Simulation summary

crystal, space group, case, method, remark, volume [Å³ per atom], lab value
MgCo₅F₁₂, "Cmmm, No. 65", -, PBE+U, -, 11.9, -
CsCl-type CsBr, Pm-3m, -, MACE-MPA-0+D3(BJ) (machine-learned potential), -, 39.9, -
CdZnS2, P3m1, P3m1 order with 50% unlike pairs, Stillinger-Weber (force field), -, 22.2, -
LiBiHfTiO₆, "F4̄3m, No. 216", under 9 GPa pressure, DFT-PBEsol, -, 11.8, -
HfPtS₄, "P2/m, No. 10", -, PET-OMat-S+D3(BJ) (machine-learned potential), -, 19.9, -
h-BN, -, +3% (0001) biaxial strain, rev-vdW-DF2, -, 9.5, unstrained BN (P63/mmc): volume 9.04 Å³/atom (diffraction)
LiNbS₃, "R3c, No. 161", -, PET-MAD-S 1.6 (machine-learned potential), -, 19.4, -
AsTaF₈, "Cmmm, No. 65", under 0.5 GPa pressure, PET-OMat-S+D3(BJ) (machine-learned potential), -, 14.5, -
W₂MoO₉, "Cmmm, No. 65", -4.5% (010) biaxial strain, DFT-PBEsol, -, 13.9, -
Sn₃Ge₂Si, "P3m1, No. 156", -, DFT-PBE, -, 29.4, -
cubic SrHfO₃, -, -, DFT-PBE, -, 14.0, -
wurtzite AlAs, "P6₃mc, No. 186", -2% (101̄0) biaxial strain, AM05, -, 22.7, unstrained AlAs (F-43m): volume 22.67 Å³/atom (diffraction)
Sc₂CoMoO₆, "C2/m, No. 12", -, DFT-PBE, doubtful, 11.7, -
rock-salt CrN, "Fm3̄m, No. 225", -, DFT-r2SCAN, not the ground state, 9.2, volume 8.92 Å³/atom (diffraction)
VTiCN, R3m, -, PET-OMat-S (machine-learned potential), -, 9.4, -
PtCu, "P3m1, No. 156", +2.25% (0001) biaxial strain, DFT (LDA), -, 13.5, -
2H-SiC, "P6₃mc, No. 186", -2% (112̄0) biaxial strain, MEAM (force field), -, 10.0, unstrained SiC (P63mc): volume 10.34 Å³/atom (diffraction)
Ti₅NiBSi₂, "Amm2, No. 38", +2% (001) biaxial strain, DFT-PBEsol, -, 13.8, -
CaMgS₂, "P4/mmm, No. 123", -, DFT-PBEsol, -, 20.1, -
La2TiNiO6, Fm-3m, -, DFT-PBEsol, -, 11.6, -
moncheite (PtTe₂), -, -, DFT-r2SCAN, -, 26.1, volume 24.43 Å³/atom (diffraction)
ordered RuGe₀.₇₅Si₀.₂₅, "R3, No. 146", -0.5% (0001) biaxial strain, PET-MAD-S 1.6+D3(BJ) (machine-learned potential), -, 13.7, -
NbSi₅C₃Ge₃, "P3m1, No. 156", -, DFT-PBEsol, -, 14.4, -
Cd₂MgS₃, "P3m1, No. 156", -, DFT (LDA), -, 23.1, -
In₂AlAs₃, "I4̄m2, No. 119", -3.6% (110) biaxial strain, DFT-PBE, -, 26.4, -
TaW₂N₃, "P6̄m2, No. 187", -1% (0001) biaxial strain, PET-OMAD-S (machine-learned potential), -, 10.2, -
BeGeCTe, "I2₁2₁2₁, No. 24", -, PET-MAD-S 1.6 (machine-learned potential), -, 16.8, -
CaLa₂HfZn₄, "R3̄m, No. 166", -1% [0001] uniaxial strain, DFT-PBE, -, 23.4, -
BaSr₂Nb₃O₉, "P4/mmm, No. 123", +2.4% (110) biaxial strain, DFT-PBEsol, -, 13.5, -
cubic LaAlO3, Pm-3m, -1.5% biaxial strain in the (001) plane, DFT-PBEsol, -, 10.5, unstrained LaAlO3 (Pm-3m): volume 11.11 Å³/atom (diffraction)
AuCuHg₂Si₂, "F222, No. 22", under 5 GPa pressure, SevenNet-l3i5 (machine-learned potential), -, 17.6, -
cubic GeTe, -, -, DFT-PBE, -, 27.4, volume 27.27 Å³/atom (diffraction)